DFT results

crystal & symmetry & system & functional & volume [Å³ per atom] & measured \\
\hline
monoclinic silver hexacyanoiridate(III) & #8 & - & DFT-r2SCAN & 21 & - \\
orthorhombic Au$_6$Cd$_7$F$_2$ & #71 & - & r²SCAN+rVV10 & 18 & - \\
hexagonal KHg(CO$_3$)F & #174 & - & DFT-r2SCAN & 15 & - \\
Cu3In3Te4I4 & P-4 & - & r²SCAN+rVV10 & 33 & - \\
rhombohedral Bi$_{13}$O$_{20}$ & #146 & - & r²SCAN+rVV10 & 16 & Bi13O20 (I23): volume = 16.32 Å³/atom (diffraction) \\
rhombohedral BaPbSn$_2$ & #166 & - & DFT-r2SCAN & 33 & - \\
hexagonal RbBaIrH$_6$ & #186 & - & DFT-r2SCAN & 14 & - \\
tetragonal Li$_2$TiHg$_3$ & #123 & - & DFT-r2SCAN & 18 & - \\
rhombohedral NaNbWB$_6$ & #160 & - & DFT-r2SCAN & 9 & - \\
triclinic Zn$_2$(HPO$_3$)$_2$·5H$_2$O & #2 & - & DFT-r2SCAN & 10 & volume = 10.13 Å³/atom (diffraction) \\
orthorhombic Ba$_3$O$_2$Te & #71 & - & DFT-r2SCAN & 29 & - \\
Ni6HgIn5 & Pmmm & - & r²SCAN+rVV10 & 17 & - \\
monoclinic MgPH & #5 & - & DFT-r2SCAN & 17 & - \\
PdTl2 & I4/mcm & - & DFT-PBEsol & 22 & volume = 21.58 Å³/atom (diffraction) \\
hexagonal rubidium hexafluorogermanate & #186 & - & DFT-r2SCAN & 16 & volume = 16.35 Å³/atom (diffraction) \\
orthorhombic TlMgVO$_4$ & #62 & - & r²SCAN+rVV10 & 14 & - \\
Ga3O3(BO3) & P63/m & - & DFT-r2SCAN & 10 & - \\
monoclinic KTlWO$_4$ & #15 & - & r²SCAN+rVV10 & 18 & - \\
trigonal Pb$_2$SeBr$_2$ & #164 & - & r²SCAN+rVV10 & 33 & - \\
tetragonal LaRh$_2$Ge$_2$ & #139 & - & DFT-r2SCAN & 19 & - \\
orthorhombic HfGeTe$_4$ & #31 & - & r²SCAN+rVV10 & 31 & HfGeTe4 (Cmc21): volume = 29.03 Å³/atom (290 K, diffraction) \\
tetragonal LaPbSn$_2$ & #123 & - & DFT-r2SCAN & 29 & - \\
cubic ScNi & #221 & - & DFT-r2SCAN & 16 & volume = 15.94 Å³/atom (diffraction) \\
triclinic KNO & #2 & - & DFT-r2SCAN & 16 & - \\
trigonal Sb$_3$Te & #164 & no spin & r²SCAN+rVV10 & 30 & - \\
monoclinic NaIn(CO$_3$)$_2$ & #13 & - & DFT-HSE06 & 12 & - \\
trigonal LiGaGe$_6$Te$_2$ & #156 & - & DFT-r2SCAN & 25 & - \\
monoclinic bromine mononitrate & #4 & - & r²SCAN+rVV10 & 17 & - \\
rhombohedral La$_2$TeI$_2$ & #166 & - & rev-vdW-DF2 & 38 & - \\
Rb2BaBiH & P4/mmm & - & DFT-r2SCAN & 35 & - \\
hexagonal La$_2$Ir$_2$I & #187 & - & r²SCAN+rVV10 & 28 & - \\
monoclinic Ga$_2$Se$_5$ & #4 & - & r²SCAN+D4 & 27 & - \\